Computed values

According to B3LYP, CsErZnTe<sub>3</sub> (Cmcm) (remark: 4f levels left out) has a calculated smallest direct band-gap energy E<sub>g</sub>,dir of 2.59 eV. Experimentally, it has a band gap of 2.12 eV (orthorhombic, approximate). According to DFT-HSE06, empressite (AgTe) (cell and ions relaxed in r2SCAN+rVV10) has a calculated smallest direct band-gap energy E<sub>g</sub>,dir of 0.86 eV. In the lab, it shows a band gap of 0.73 eV (orthorhombic). At the RPBE level, orthoferrite SmFeO<sub>3</sub> (remark: 4f levels left out) shows a calculated smallest direct band-gap energy E<sub>g</sub>,dir of 0.77 eV. Experimentally, it has an optical gap of 2.06 eV. According to vdW-DF3-opt2, antifluorite K<sub>2</sub>O has a calculated smallest direct band-gap energy E<sub>g</sub>,dir of 2.29 eV. At the DFT-r2SCAN level, monoclinic Bi<sub>2</sub>O<sub>3</sub> shows a calculated smallest direct band-gap energy E<sub>g</sub>,dir of 2.97 eV. When Bi2O3 (β, tetragonal, P-421c) is measured, the band gap is 2.58 eV. At the CAM-B3LYP level, TlHgCl<sub>3</sub> (Pnma) (cell and ions relaxed in r2SCAN+rVV10) shows a calculated smallest direct band-gap energy E<sub>g</sub>,dir of 6.25 eV. Experimentally, TlHgCl3 (Pnma) has a band gap of 2.74 eV (single crystal, 292 K, optical absorption edge). At the B3LYP level, K<sub>3</sub>Cu<sub>3</sub>Th<sub>2</sub>S<sub>7</sub> (Cmcm) shows a calculated smallest direct band-gap energy E<sub>g</sub>,dir of 2.90 eV. In the lab, K3Cu3Th2S7 (Cmcm) shows an optical gap of 2.49 eV (at an unstated temperature, by optical spectroscopy). According to G₀W₀@HSE06, CsTbCdSe3 (Cmcm) (on the r2SCAN+rVV10 structure) (remark: 4f levels left out) has a calculated smallest direct band-gap energy E<sub>g</sub>,dir of 3.87 eV. As measured, it has a band gap of 2.6 eV (single crystal, (001) face). At the r2SCAN0 level, tetragonal BiOBr (P4/nmm) (on the r2SCAN+rVV10 structure) shows a calculated smallest direct band-gap energy E<sub>g</sub>,dir of 4.25 eV. As measured, BiOBr (P4/nmm) has a smallest direct gap of 3.0 eV (293 K, optical absorption). According to OFR2, Ga2SnGeS6 (Fdd2) has a calculated smallest direct band-gap energy E<sub>g</sub>,dir of 1.28 eV. According to HSEsol, YbTe (Fm-3m) has a calculated smallest direct band-gap energy E<sub>g</sub>,dir of 1.53 eV. At the an optimally tuned hybrid with spin-orbit coupling level, B1 BaO (geometry optimized with r2SCAN) shows a calculated smallest direct band-gap energy E<sub>g</sub>,dir of 3.97 eV. As measured, BaO (Fm-3m) has a smallest direct gap of 3.98 eV (NaCl type, single crystal, 2 K, direct gap at X point). According to QSGW, rocksalt LiBr (Fm-3m) (geometry optimized with r2SCAN) has a calculated smallest direct band-gap energy E<sub>g</sub>,dir of 8.65 eV. As measured, LiBr (Fm-3m) has a band gap of 7.6 eV (NaCl structure). At the B3LYP level, Ca2AlTaO6 (P21/c) shows a calculated smallest direct band-gap energy E<sub>g</sub>,dir of 6.24 eV. According to G₀W₀@r2SCAN, rocksalt BaSe (cell and ions relaxed in r2SCAN+rVV10) has a calculated smallest direct band-gap energy E<sub>g</sub>,dir of 3.80 eV. Experiment gives it a smallest direct gap of 3.66 eV (NaCl type, single crystal, 2 K, direct gap at X point). According to B3LYP, parawollastonite-type CdSiO<sub>3</sub> has a calculated smallest direct band-gap energy E<sub>g</sub>,dir of 4.64 eV. In the lab, it shows a band gap of 5.1 eV (powder, 10 K, synchrotron UV-VUV luminescence excitation edge). At the AM05 level, Ag<sub>2</sub>WO<sub>4</sub> (Pnn2) shows a calculated smallest direct band-gap energy E<sub>g</sub>,dir of 1.29 eV. Experiment gives Ag2WO4 (Pnn2) an optical gap of 3.22 eV (at an unstated temperature, on a commercial sample). According to mTASK, geikielite (MgTiO3) (R-3) (on the r2SCAN structure) has a calculated smallest direct band-gap energy E<sub>g</sub>,dir of 4.82 eV. Measurements on it find a band gap of 3.7 eV (geikielite). At the PBE0 level, Na<sub>2</sub>ZnGe<sub>2</sub>Se<sub>6</sub> (I4/mcm) (cell and ions relaxed in r2SCAN+rVV10) shows a calculated smallest direct band-gap energy E<sub>g</sub>,dir of 3.08 eV. According to PBE0, Mn2Mo3O8 (P63mc) (on the r2SCAN+U structure) has a calculated smallest direct band-gap energy E<sub>g</sub>,dir of 3.40 eV. At the QSGW level, CdSb (Pbca) (cell and ions relaxed in r2SCAN+rVV10) shows a calculated smallest direct band-gap energy E<sub>g</sub>,dir of 0.82 eV. At the r2SCAN0 level, CdI2-type FeI<sub>2</sub> shows a calculated smallest direct band-gap energy E<sub>g</sub>,dir of 4.18 eV. At the DFT-PBE level, K2AgVS4 (Fddd) shows a calculated smallest direct band-gap energy E<sub>g</sub>,dir of 1.41 eV. According to r2SCANh, α-quartz-type GaAsO4 (P3121) has a calculated smallest direct band-gap energy E<sub>g</sub>,dir of 5.27 eV.